First-principles data

Crystal, Symmetry, System, Method, Remark, Result, experiment
NiIn2, No. 225, -, MS2, doubtful, density of states within about 0.4 eV of the Fermi energy 0.405 states/eV per atom, -
GaAl2N3, No. 186, -0.5% (0001) biaxial strain, HSE03, -, computed bandgap energy 4.36 eV, "GaAl2N3 (alloy, P63mc): band gap 4.87 eV (film, optical transmittance and reflectance)"